Computed values

At the EAM (force field) level, AgCu2 [P-3m1] shows an average volume per atom of 13.8 A^3/atom.

At the SevenNet-l3i5 (machine-learned potential) level, SnHf$_{2}$GeO$_{8}$ [#3] shows a polycrystalline transverse sound velocity of 2.979 km s⁻¹ and a Θ$_{D}$ (elastic) of 438.5 K.

According to rVV10, a sheet of SnGeF$_{4}$ [#4] (1L) has an electron affinity χ of 2.56 eV.

According to GGA-PBE, Ta$_{2}$O$_{5}$ (tantalum pentoxide) [#65] has a calculated maximum gap around the Fermi energy of 2.103 eV and a calculated highest occupied to lowest unoccupied eigenvalue gap of 2.103 eV. As measured, Ta2O5 (Amm2) has a band gap of 4.0 eV (powder, diffuse reflectance).

At the PBE+D3(BJ) level, a sheet of 1T-hafnium diselenide (3L) shows an ionization energy of 5.44 eV.

At the rSCAN level, $\mathrm{S_{N}}$ (site 2 of 3) in Hf$_{3}$CN$_{2}$ [#10] (1 in every 8 substituted) shows an electronic density of states near the Fermi level (within about 0.4 eV) of 0.257 states/eV per atom.

According to r2SCAN meta-GGA, Ta$_{4}$WC$_{5}$ [#166] has an electronic density of states near the Fermi level (within about 0.4 eV) of 0.334 states/eV per atom.

At the PBE+D3(BJ) level, CrI3 [P3112] shows a unit-cell parameter a of 6.815 angstrom, a c-axis lattice parameter of 19.64 angstrom, a density ρ of 5.457 g/cc, a nearest-neighbor distance averaged over all atoms of 2.709 angstrom and a mean interlayer distance of 6.547 angstrom. In experiments on it, the density is 5.36 g/cm³ (X-ray).

At the GGA-PBEsol level, TiTaSi2 [P-6m2] shows a unit-cell parameter a of 2.907 angstrom and a c-axis lattice parameter of 8.265 angstrom.

According to GGA-PBEsol, Ag$_{3}$PS$_{3}$ [#161] has an electron effective mass m* of 0.44 m_0.

At the GGA-PBEsol level, Ge$_{2}$Sc$_{2}$SeTe$_{4}$ [#8] shows a ΔH$_{f}$ of -0.73 eV atom⁻¹.

According to GGA-PBEsol, Sn3SiGe2 [Imm2] has a density ρ of 5.246 g/cc, a nearest-neighbor distance averaged over all atoms of 2.587 angstrom, a unit-cell parameter a of 4.267 angstrom, a lattice parameter b of 4.292 angstrom, a c-axis lattice parameter of 18.30 angstrom and an average distance between Ge and its 4 nearest neighbours of 2.548 angstrom.

According to GGA-PBEsol, Mg2Cd2Te3Se [C2] has an average distance between Te and its 4 nearest neighbours of 2.794 angstrom and an average distance between Se and its 4 nearest neighbours of 2.625 angstrom.

At the GGA-PBE level, the (100) CrMnB$_{8}$ surface [#12] (d$_{slab}$ = 8.1 Å) shows a surface energy σ of 3.77 J m-2.

According to r²SCAN+SOC, the (10-10) TiMoN$_{2}$ surface [#164] (d$_{slab}$ = 9.8 Å) has an E$_{vac}$ − E$_{F}$ of 4.19 eV.

At the PBE0 level, $\mathrm{Ti_{Zr}}^{×}$ in ZrTiGe$_{2}$O$_{8}$ [#71] (48-atom supercell) shows a calculated maximum gap around the Fermi energy of 3.759 eV and a calculated highest occupied to lowest unoccupied eigenvalue gap of 3.759 eV.

At the PBE+D3(BJ) level, a sheet of NbSSe [#6] (1L) shows an electronic density of states near the Fermi level (within about 0.2 eV) of 0.779 states/eV per atom.

At the MACE-MPA-0 (machine-learned potential) level, SrTiNi2Sb2 [R3m] shows an average volume per atom of 21.7 A^3/atom.

According to r²SCAN+rVV10, the (100) Ga$_{3}$As$_{2}$P surface [#119] (d$_{slab}$ = 8.0 Å) has an electron affinity χ of 4.03 eV.

At the HSE06@PBE level, the (110) YAl$_{2}$N$_{3}$ surface [#36] (d$_{slab}$ = 10.0 Å) shows a calculated direct gap E$_{g}$,dir of 3.074 eV.

According to r2SCAN meta-GGA, $\mathrm{Ga_{In}}$ (site 2 of 3) in Sc$_{2}$In$_{3}$AlN$_{6}$ [#6] (1 in every 6 substituted) has a unit-cell parameter a of 5.499 angstrom, a lattice parameter b of 3.196 angstrom, a c-axis lattice parameter of 7.866 angstrom, an average bond length at the dopant site (6 nearest neighbors) of 2.308 angstrom and a ΔV$_{atom}$/V$_{atom}$ of -0.504 %.

At the DFT-LDA level, $\mathrm{C_{N}}$ (site 2 of 2) in β-silicon nitride [#176] (1 in every 16 substituted) (remark: doubtful: it includes the strain energy of another functional's geometry) shows an energy of substitution of 4.69 eV.

According to GGA-PBEsol, SnGe$_{2}$SiO$_{8}$ [#2] has a density ρ of 6.015 g/cc, a nearest-neighbor distance averaged over all atoms of 1.845 angstrom, a unit-cell parameter a of 4.475 angstrom, a lattice parameter b of 5.305 angstrom, a c-axis lattice parameter of 5.305 angstrom and an average distance between Ge and its 6 nearest neighbours of 1.906 angstrom.

At the PBE+D3(BJ) level, Pb substituting for Li (next to 4 Bi and 4 Li) in cubic Li3Bi [Fm-3m] (1 in 24) (remark: doubtful) shows a total spin magnetic moment of the cell of 0.000 Bohr magnetons and a maximum local spin moment of 0.000 Bohr magnetons.